Calculated properties

We ran rVV10 on Ba3GeS5 (Pnma, orthorhombic) and found that its volume is 28.1 Å³ per atom. Measurements on Ba3GeS5 (Pnma) find a volume of 27.49 Å³/atom (296 K, diffraction). When CeNi2Al3 (P6/mmm) is calculated with r²SCAN0, the volume is 16.4 Å³ per atom. When FeI2 (P-3m1, trigonal) is calculated with DFT-PBEsol, the volume is 29.5 Å³ per atom. When CsCl-type TlI is calculated with r²SCAN+D3, the volume is 37.1 Å³ per atom. When TlI (Pm-3m) is measured, the volume is 36.99 Å³/atom (diffraction). We ran DFT-PBEsol on TlGaTe2 (I4/mcm) and found that its volume is 29.5 Å³ per atom. Measurements on TlGaTe2 (I4/mcm) find a volume of 30.48 Å³/atom (diffraction). When Cs2AgSbCl6 double perovskite (Fm-3m, cubic) is calculated with LAK, the volume is 31.5 Å³ per atom. Measurements on it find a volume of 30.32 Å³/atom (213 K, diffraction). When YNiC2 (Amm2) is calculated with r²SCANh, the volume is 12.1 Å³ per atom. We ran revPBE on KIn(TeO3)2 (Pnma, orthorhombic) and found that its volume is 18.6 Å³ per atom. In experiments on it, the volume is 16.01 Å³/atom (298 K, diffraction). We ran B3LYP on Ba6SbB3S12 (P21/c, monoclinic) (remark: it relaxed far from the starting structure) and found that its volume is 27.9 Å³ per atom. When it is measured, the volume is 25.59 Å³/atom (293 K, diffraction). When alpha-BeH2 (Ibam) is calculated with r²SCAN0, the volume is 7.8 Å³ per atom. Experiment gives it a volume of 8.09 Å³/atom (diffraction). When rock-salt VN (Fm-3m, cubic) is calculated with r²SCANh, the volume is 9.1 Å³ per atom. When it is measured, the volume is 8.82 Å³/atom (293 K, diffraction). We ran LAK on AlB2-type UB2 and found that its volume is 11.4 Å³ per atom. In the lab, it shows a volume of 11.28 Å³/atom (diffraction). When ulexite (NaCaB5O6(OH)6·5H2O) is calculated with rev-vdW-DF2, the volume is 8.4 Å³ per atom. As measured, it has a volume of 8.61 Å³/atom (diffraction). When H4B2O4 (P21/c, monoclinic) is calculated with PBE0, the volume is 11.0 Å³ per atom. In experiments on it, the volume is 8.98 Å³/atom (273 K, diffraction). When anglesite (PbSO4) (Pnma, orthorhombic) is calculated with revPBE, the volume is 15.4 Å³ per atom. We ran SCAN on AuCu3-type LaPd3 and found that its volume is 18.3 Å³ per atom. Experimentally, it has a volume of 18.89 Å³/atom (diffraction). We ran rVV10 on orthorhombic WTe2 and found that its volume is 27.2 Å³ per atom. When beta-NaFeO2 is calculated with optB86b-vdW, the volume is 13.4 Å³ per atom. Experiment gives it a volume of 13.60 Å³/atom (diffraction). When CrB-type HfPt is calculated with PET-OMATPES (a learned potential that was trained on r²SCAN), at its own relaxed structure and not DFT's, the volume is 18.5 Å³ per atom. Experimentally, HfPt (Pm-3m) has a volume of 16.85 Å³/atom (diffraction). We ran rev-vdW-DF2 on ε-FeSi and found that its volume is 10.9 Å³ per atom. We ran optB86b-vdW on MoSi2-type Hf2Cu and found that its volume is 18.3 Å³ per atom. In the lab, Hf2Cu (I4/mmm) shows a volume of 18.64 Å³/atom (diffraction). We ran vdW-DF3-opt2 on marcasite-type FeSe2 (Pnnm, orthorhombic) and found that its volume is 16.4 Å³ per atom. In the lab, it shows a volume of 16.51 Å³/atom (148 K, diffraction). When Tm2ZnS4 (Pnma, orthorhombic) is calculated with vdW-DF2, the volume is 24.8 Å³ per atom. In experiments on it, the volume is 23.21 Å³/atom (diffraction). When delta-AuSn is calculated with DFT-HSE06, the volume is 23.1 Å³ per atom. As measured, it has a volume of 22.35 Å³/atom (diffraction). When Rh2TiSn (I4/mmm, tetragonal) is calculated with optB88-vdW, the volume is 15.8 Å³ per atom. When orthorhombic BaCO3 (Pnma, orthorhombic) is calculated with DFT (LDA), the volume is 14.2 Å³ per atom. In the lab, BaCO3 (Pnma) shows a volume of 15.23 Å³/atom (298 K, diffraction). When CeTe3 (Cmcm, orthorhombic) is calculated with DFT-PBEsol, the volume is 29.9 Å³ per atom. In experiments on CeTe3 (Ama2), the volume is 31.13 Å³/atom (diffraction). We ran PBE+U on SrCrO4 (P21/c, monoclinic) and found that its volume is 14.9 Å³ per atom. In the lab, SrCrO4 (P21/c) shows a volume of 14.26 Å³/atom (diffraction). When ZrI3 (Pmmn) is calculated with PET-OMat (a learned potential that was trained on PBE), at its own relaxed structure and not DFT's (remark: in space group P6_3/mcm), the volume is 51.2 Å³ per atom. Measurements on ZrI3 (P63/mcm) find a volume of 37.78 Å³/atom (diffraction). When α-GaTe is calculated with vdW-DF2, the volume is 35.1 Å³ per atom. In experiments on it, the volume is 29.94 Å³/atom (diffraction). When Cu2CoSnS4 (I-42m) is calculated with DFT-HSE06, the volume is 20.0 Å³ per atom. In the lab, it shows a volume of 19.63 Å³/atom (diffraction). We ran AM05 on lacunar spinel GaV4S8 (F-43m, cubic) and found that its volume is 16.6 Å³ per atom. Measurements on it find a volume of 17.34 Å³/atom (diffraction).